Compound	Symmetry	Case	Method	Remark	Computed band gap [eV]	experimental value
ZrGeO4	-	(001) film, ca. 10 Å thick	PBE0@PBE	-	6.62	-
HfO2	Pca21	-	PBEsol	-	4.41	HfO2 (phase not stated): band gap = 5.9 eV
rhombohedral NiFe	R-3m	(11-20) face, 3.7-Å-thick slab	PBE	-	0.00	-
tetragonal K2MgH2F2	I4/mmm	(001) face, 13.3-Å-thick slab	PBE+D3(BJ)	doubtful	4.78	-
LiAl	-	(110) film, around 11 angstroms thick, outermost lithium swapped out for cadmium	PBEsol	-	0.00	-
hexagonal GeO2	P63/mmc	-	rSCAN	-	3.25	GeO2 (rutile, P42/mnm): band gap = 4.68 eV (10 K, optical absorption)
orthorhombic SiGe	Pnma	-	PBE	-	0.27	Si0.5Ge0.5 (alloy, amorphous): optical gap = 1.43 eV (film, hydrogenated a-Si,Ge:H, about 50 at.% Ge, magnetron sputtered, Tauc plot)
rhombohedral AuCuSn2	R3	-	WC	-	0.00	-
orthorhombic WMo	Cmmm	(010) face, 11.1-Å-thick slab	rev-vdW-DF2	-	0.00	-
zinc-blende HfC	-	-	HSE06	-	0.94	-
trigonal Sc2InAl3N6	P31m	-	optB88-vdW	-	2.66	-
CdHgSeTe	R3m	(11-20) surface, 4.5 Å film	HSE06	-	2.25	-